When PtSCl2 [P-1] is calculated with rev-vdW-DF2, the V/N is 22.5 A^3/atom.
When orthorhombic CoMnSi (uniaxially strained by +2% along [010]) is calculated with MACE-MPA-0 (machine-learned potential), the V/N is 12.0 A^3/atom. Experimentally, unstrained CoMnSi (Pnma) has a volume of 12.34 Å³/atom (diffraction).
When α-PbO2-type tin dioxide [Pbcn] is calculated with PET-OMat-S (machine-learned potential), the V/N is 12.4 A^3/atom. In experiments on SnO2 (P42/mnm), the volume is 11.91 Å³/atom (diffraction).
When InBPSb [P3m1] is calculated with GGA-PBEsol, the V/N is 21.5 A^3/atom.
We ran GGA-PBEsol on Ti2CSb [P63/mmc] and found that its V/N is 14.5 A^3/atom.
We ran SevenNet-0 (machine-learned potential) on Ag2LiPd4 [Immm] and found that its V/N is 15.9 A^3/atom.
When NiAs-type MgSe [P63/mmc] is calculated with optB88-vdW, the V/N is 21.3 A^3/atom.
We ran LDA on C5H3Cl2HgI2N [C2/c] and found that its V/N is 17.9 A^3/atom. Experiment gives it a volume of 19.44 Å³/atom (110 K, diffraction).
We ran GGA-PBEsol on RbLiAg2Te2 [P-3m1] and found that its V/N is 26.8 A^3/atom.
When Sn4InNi2Au [P-3m1] is calculated with PET-MAD-S 1.6 (machine-learned potential), the V/N is 20.6 A^3/atom.
When In6O [R-3m] is calculated with GGA-PBEsol, the V/N is 30.4 A^3/atom.
We ran GGA-PBEsol on PtFe15 [Pm-3m] and found that its V/N is 11.5 A^3/atom.
When PdLa2BaO5 [P4/mbm] is calculated with SevenNet-0 (machine-learned potential), the V/N is 16.0 A^3/atom.
When Pb2Te3 [P1] is calculated with SevenNet-l3i5 (machine-learned potential), the V/N is 35.6 A^3/atom.
We ran rev-vdW-DF2 on Pt2Sn2TiSe10 [C2/m] (at 3 gigapascals) and found that its V/N is 21.9 A^3/atom.
We ran PET-OMat-S (machine-learned potential) on double perovskite strontium yttrium tantalate and found that its V/N is 14.4 A^3/atom. Measurements on it find a volume of 14.04 Å³/atom (293 K, diffraction).
When lithium disulfide [I4/mmm] is calculated with LDA, the V/N is 20.0 A^3/atom.
When HfPt4Te10 [C2/m] (at 3 GPa) is calculated with rev-vdW-DF2, the V/N is 25.1 A^3/atom.
We ran GFN1-xTB (tight binding) on CuNb8 [I4/mmm] and found that its V/N is 18.5 A^3/atom.
We ran r²SCAN on cesium sodium scandium chloride [P4/mmm] (P4/mmm ordering, 33% unlike pairs) and found that its V/N is 29.5 A^3/atom.
We ran GGA-PBEsol on CdPb3Se2Te2 [R3m] and found that its V/N is 29.2 A^3/atom.
When In4NSb3 [R3m] (at 6 GPa) is calculated with GGA-PBEsol, the V/N is 26.6 A^3/atom.
We ran GGA-PBEsol on BeCd3SeTe3 [Amm2] and found that its V/N is 29.4 A^3/atom.
When C8H18N2Te4 [C2/m] (at 2 GPa) is calculated with r2SCAN+D3(BJ), the V/N is 11.1 A^3/atom.
We ran r²SCAN on B2 iron rhodium and found that its V/N is 13.4 A^3/atom. In experiments on it, the volume is 13.41 Å³/atom (diffraction).
We ran rev-vdW-DF2 on GaAs5Se6Te3 [P3m1] ((0001) plane strained biaxially by -3%) and found that its V/N is 23.9 A^3/atom.
When Am4AsP3 [Pm-3m] is calculated with GGA-PBEsol, the V/N is 22.9 A^3/atom.
We ran BEEF-vdW on CuV5 [P4/mmm] and found that its V/N is 13.3 A^3/atom.
When rhombohedral lanthanum aluminate is calculated with HSE, the V/N is 10.8 A^3/atom. When it is measured, the volume is 11.05 Å³/atom (diffraction).
When K5CuO2Te [P4/mmm] is calculated with SevenNet-0 (machine-learned potential), the V/N is 29.7 A^3/atom.
When Cu4Ag3 [I4/mmm] is calculated with PET-OMat-S (machine-learned potential), the V/N is 14.4 A^3/atom.
When AlInSe2 [I-42d] (at 0.5 gigapascals) is calculated with HSE, the V/N is 27.6 A^3/atom.